crystal  symmetry  system  functional  remark  highest optical phonon frequency at Γ [1/cm]  expt.
Al₂C  P6₃/mmc  -  HSE06+D3(BJ)  without LO-TO splitting  719  -
BaSrCa₂Sb₂O  I4mm  -2.4% isotropic strain within the (001) plane  r²SCAN  without LO-TO splitting  306  -
ordered Mg₀.₂₅Cd₀.₇₅S₀.₇₅Se₀.₂₅  P3m1  at p = 4 GPa  HSE  without LO-TO splitting  344  -
MnHfN₂  P3m1  -  SevenNet-0 (machine-learned potential)  without LO-TO splitting  541  -
Al2B2SbAs3  Cm  -  GGA-PBEsol  without LO-TO splitting  590  -
RuTe2  Pa-3  at 3 GPa  PET-OMAD-S (machine-learned potential)  without LO-TO splitting  237  RuTe2 (Pa-3) at ambient pressure: highest zone-centre phonon 247 cm⁻¹ (single crystal, 80 K, far-infrared reflectance peak)
Mg₂Hg₅S₇  R3m  -  r²SCAN  without LO-TO splitting  376  -
alpha-O  C2/m  -  DFT-LDA  without LO-TO splitting  1615  -
Li₂YGaTe₄  I4̄  -  PET-OMat-S (machine-learned potential)  without LO-TO splitting  290  -
CaAgSeI  R3̄m  -  HSE06+D3  without LO-TO splitting  238  -
Ca₂SiTe₄  I4̄2m  -  PET-MAD-S 1.6 (machine-learned potential)  without LO-TO splitting  361  -
In₃Al₂GaSb₆  P31m  +0.75% isotropic strain within the (0001) plane  GGA-PBEsol  without LO-TO splitting  294  -